| Formula | Symmetry | System | expt. | Theory | Remark | Magnetic moment [μB/atom] |
|---|---|---|---|---|---|---|
| MoReS$_{4}$ | P-6m2 | P = 1 GPa | - | optB86b-vdW | - | 0.07 |
| Fe$_{2}$CoPd | P2/m | - | - | PBEsol | - | 1.88 |
| MnFeAlO$_{4}$ | Pnma | - | - | PBE+U | - | 0.00 |
| YMn2GeC | Cmcm | spins ferromagnetic | - | PBEsol | - | 0.52 |
| MgMnF$_{4}$ | Cmmm | uniaxial [010] strain of +3%, laterally clamped | - | HSE06 | - | 0.83 |
| Co9Ag | Amm2 | - | - | PBEsol | - | 1.47 |
| RuFeO$_{2}$F$_{2}$ | C2/c | - | - | PBE+U | - | 0.00 |
| CrMn$_{3}$Ge$_{4}$ | R3 | - | - | r2SCAN | - | 1.15 |
| CaCdCr$_{2}$O$_{6}$ | Pmc2$_{1}$ | - | - | PBE+U | - | 0.40 |
| rutile VO2 | P42/mnm | +2.4% biaxial strain in the (001) plane | - | BLYP | - | 0.33 |
| Y$_{2}$Ni$_{3}$Si$_{5}$ | Ibam | - | - | PBE | - | 0.00 |
| YBaCuRuO$_{5}$ | P4mm | - | - | LDA+U | - | 0.00 |
| C15 NbCo$_{2}$ | - | -1.5% isotropic strain within the (001) plane | - | PBE | doubtful | 0.00 |
| Co$_{3}$NiCu | R3m | uniaxial strain ε = -0.8% along [0001] | - | PBEsol | - | 1.11 |
| PbMnF4 | I41/a | - | - | r2SCAN | - | 0.00 |
| Pb2CoHgO4 | P4/mmm | - | - | PBE | - | 0.23 |
| YMoSe3 | P3m1 | +3.6% biaxial strain in the (0001) plane, other dimensions held | - | PBE | - | 0.39 |
| RbNiCl$_{3}$ | P6$_{3}$/mmc | uniaxial strain ε = +2% along [0001] | - | LAK | - | 0.40 |
| KCrSe2 | R-3m | +1.5% biaxial strain in the (0001) plane | unstrained KCrSe2 (R-3m): saturation moment per atom = 0.6825 μB (in a saturating field, 2 K, vibrating-sample magnetometry) | SCAN | - | 0.75 |
| CrS$_{2}$ | Fd-3m | -3% isotropic strain within the (001) plane | - | PBEsol | - | 0.67 |
| Cs3NaFe2F8 | C2 | - | - | r2SCAN | - | 0.57 |
| MnB$_{2}$SnO$_{6}$ | R-3 | - | saturation moment per atom = 0.502 μB (powder, in a saturating field, 1.8 K, saturation magnetization in fields up to 14 T) | r2SCAN | - | 0.00 |
| LiMnVF$_{6}$ | P4$_{2}$nm | -2.25% isotropic strain within the (110) plane | - | PBEsol | - | 0.78 |
| AuCu$_{3}$V$_{4}$O$_{12}$ | R-3 | - | - | r2SCAN | - | 0.11 |
| GeCrTe3 | - | sheet, +2.4% biaxial strain in its plane | - | revPBE | - | 0.60 |
| Cr$_{4}$ZnSnC$_{2}$ | P-6m2 | lattice parameters set to Cr$_{4}$ZnGeC$_{2}$ values | - | PBEsol | - | 0.01 |
| Sr$_{3}$CoMnO$_{6}$ | R-3c | - | - | PBE+U | - | 0.36 |
| Co3NiCu2 | Cm | - | - | PBEsol | - | 0.92 |
| A15 Cr$_{3}$Ga | Pm-3n | lattice parameters set to V$_{3}$Ga values | - | PBEsol | - | 0.00 |
| MnAlF$_{5}$ | Cmcm | FM | - | PBEsol | - | 0.71 |
| MoReS2Se2 | P-6m2 | - | - | PBE+D3(BJ) | - | 0.07 |
| MnFePtNi | Pmmm | shear strain of +6.75% between the [100] and [010] directions | - | LDA | - | 0.00 |